According to GGA-PBE, Li2ZrTeO6 (space group R3) (+1.6% biaxial strain in the (0001) plane, other dimensions held) has a computed direct gap E_g,dir of 2.993 eV.
Experiment gives unstrained Zn3InGaO6 (R-3m) an electron mass of 0.2 m_e (Seebeck coefficient against carrier density). At the GGA-PBE level, Zn3InGaO6 (space group R3m) (-1.5% uniaxial strain along [0001]) shows an electron effective mass of 0.17 m_e.
At the PET-MAD-S 1.6 (machine-learned potential) level, Sn4S4SeTe3 (space group R3m) shows an average volume per atom of 28.2 Å³/atom.
As measured, Si3N4 (amorphous) has an electron mass of 0.5 m_e (film, approximate value). According to GGA-PBE, alpha-trisilicon tetranitride (+3% biaxial strain in the (0001) plane, other dimensions held) has an electron effective mass of 0.38 m_e.
Measurements on InN (P63mc) find a Debye temperature of 660 K (calorimetric, fit over narrow temperature range, heat capacity Debye fit). According to PBE+D3(BJ), zinc blende indium mononitride has an aggregate shear-wave velocity V_S of 2.746 km/s and a Debye temperature from elastic wave velocities of 363.7 K.
At the PET-OMat-S (machine-learned potential) level, Ba2TiSnO6 (space group Fm-3m) (+2.4% biaxial strain in the (001) plane) (remark: without LO-TO splitting) shows a highest optical phonon frequency at Γ of 687 cm-1.
In the lab, unstrained LaCuOSe (P4/nmm) shows a = 4.067, c = 8.797 Å (powder, X-ray diffraction). At the GGA-PBEsol level, LaCuOSe (space group P4/nmm) (+2% biaxial strain in the (001) plane) shows a length of lattice vector a of 4.097 angstrom, a c-axis lattice parameter of 8.435 angstrom, a density ρ of 6.976 g/cm3, an average distance from each atom to its closest neighbor of 2.432 angstrom, a shortest Se–neighbor distance in the first coordination shell of 2.493 angstrom and a maximum first-shell Se–neighbour separation r_max of 2.493 angstrom.
According to PET-OMat-S (machine-learned potential), YMgBiSb (space group P4/nmm) has a shear modulus (VRH average) of 22.29 GPa, a polycrystalline Young's modulus (Hill) of 57.44 GPa, a stiffness matrix element C11 of 74.03 GPa, a stiffness matrix element C12 of 43.96 GPa, a stiffness matrix element C13 of 26.01 GPa and a stiffness matrix element C33 of 70.42 GPa.
According to r²SCAN, In6PAs2Sb3 (space group Cm) (-0.5% biaxial strain in the (100) plane) has a maximum first-shell In–neighbour separation r_max of 3.209 angstrom and a lattice strain perpendicular to the (100) planes of 0.361 %.
At the GFN1-xTB (tight binding) level, Al4P3As (space group Amm2) (-3.6% biaxial strain in the (001) plane) shows a lowest ω_opt(Γ) (< 0 if imaginary) of 56.04 cm-1.
At the mBJ level, nickelous carbonate (space group R-3c) (+0.5% biaxial strain in the (0001) plane) shows a net magnetization of 0.00 μB/atom.
At the WC level, HfSnO4 (space group Cmmm) shows a computed direct gap E_g,dir of 2.313 eV.